YZnAsO (R-3m) by r2SCAN+D3(BJ)-ATM => atomic volume 17.2 Å³ per atom
W2Ag2CuAl3 (P4mm) by r2SCAN+SOC => N(E) within ~0.4 eV of E_F 0.538 states/eV per atom
L12 AuCu3 (Pm-3m), Ca substituting for Cu, 1 in 24 by r2SCAN-L (remark: doubtful: it includes the strain energy of another functional's geometry) => ΔE_sub -0.11 eV
RuNiCu (Imm2) by LDA => N(E) within ~0.2 eV of E_F 1.489 states/eV per atom, average v_F 2.089 10⁵ m/s
B2O6SnTi (R-3, rhombohedral), Ta substituting for Ti (TaTi), 1 in every 4 substituted by HSE06 (remark: doubtful: the cells may differ in a second way, such as a distortion that only some of them made, so their differences needn't come from the stated change) => calculated maximum gap around the Fermi energy 2.523 eV
Pd3S2Sn2 (I213, cubic) by HSE06 => N(E) within ~0.4 eV of E_F 0.274 states/eV per atom
ordered Na0.25Li0.75TiIrSn (P-43m, cubic) by PBEsol => strong-absorption onset (α = 10 μm⁻¹) 1.523 eV, power reflection coefficient at 589 nm 60.05 %, refractive index at 589 nm 5.235, imaginary part of the refractive index at 589 nm 3.679, refractive index at 193 nm 1.652, imaginary part of the refractive index at 193 nm 2.322
β-mercuric sulfide, Ni substituting for Hg (NiHg), 1 in every 16 substituted by r2SCAN => maximum local spin moment 1.311 μ_B
α-quartz silicon dioxide (P3221, trigonal), Nb substituting for Si (NbSi), 1 in every 9 substituted by r2SCAN => cell spin magnetic moment 1 μ_B
Au3Pd2Sn2 (010) surface (C2/m, monoclinic), 8.7 Å thin film by HSE12s (remark: doubtful) => N(E) within ~0.2 eV of E_F 0.269 states/eV per atom
BaCrO4 (I41/a) by r2SCAN => atomic volume 15.7 Å³ per atom; vs experiment: BaCrO4 (Pnma): volume 15.38 Å³/atom (diffraction)
CdHK2Sb (010) surface (P21/m, monoclinic), 9.6 Å thin film by BLYP+D3 => VBM depth below vacuum 2.73 eV
Y2SnC (R-3m), neutral H interstitial, 28-atom cell, from the pure elements by LDA (remark: doubtful: it includes the strain energy of another functional's geometry) => energy of formation -0.75 eV
As2PS6 (P-31m) by vdW-DF3-opt1 => N(E) within ~0.4 eV of E_F 0.302 states/eV per atom
PtPu2 (010) surface (Pnma, orthorhombic), 8.2 Å thin film by LDA => calculated band gap 0.00 eV
AuCu2Mg (100) surface (I4/mmm, tetragonal), 5.8 Å thin film by r2SCAN => N(E) within ~0.2 eV of E_F 0.329 states/eV per atom
CuLa3O6 (110) surface (P2/m, monoclinic), 9.5 Å thin film by PBEsol => surface formation energy 0.74 J/m2
ordered HfS0.25Se1.5Te0.25 (Cm, monoclinic) by HSE06+D3 => atomic volume 26.0 Å³ per atom
GeTiV (100) surface (Pnma, orthorhombic), 6.6 Å thin film by r2SCAN => calculated band gap 0.00 eV
CdS4Se2Zn5 (Pm, monoclinic), neutral Zn vacancy defect (VZn) (site 3 of 5), simulation box of 24 atoms by r2SCAN => average outward breathing displacement of the defect's nearest neighbours -0.010 Å, largest displacement of a host atom 0.079 Å
AsHf (R3m, rhombohedral), Zr substituting for Hf (ZrHf) (site 2 of 2), 1 in every 14 substituted by r2SCAN => lattice constant a 3.737 Å, cell length c 19.68 Å, average distance from the impurity site to the 6 nearest atoms 2.740 Å, atomic volume change ΔΩ/Ω_0 0.265 %
HfNb2Si2 (100) surface (P4/mbm, tetragonal), 13.6 Å thin film by vdW-DF-C09 => workfunction 3.86 eV
RbScTe2 (11-20) surface (R-3m, rhombohedral), 6.4 Å thin film by PET-OMat-S (machine-learned potential) => surface formation energy 0.35 J/m2
Au2Cu3, film with its surfaces parallel to the (001) planes, t ≈ 15 Å, outermost Au atoms replaced with Li by HSE06 (remark: doubtful) => N(E) within ~0.2 eV of E_F 0.237 states/eV per atom